Simulation summary

rhombohedral C1 Ge1 Si1 Sn1 (No. 160); PBE (remark: doubtful: it includes the strain energy of another functional's geometry); formation energy 0.41 eV per atom
(111) fcc Sc surface, 8.1 Å thick film; SCAN; work function 3.79 eV; vs measured: Sc (P63/mmc): work function = 3.5 eV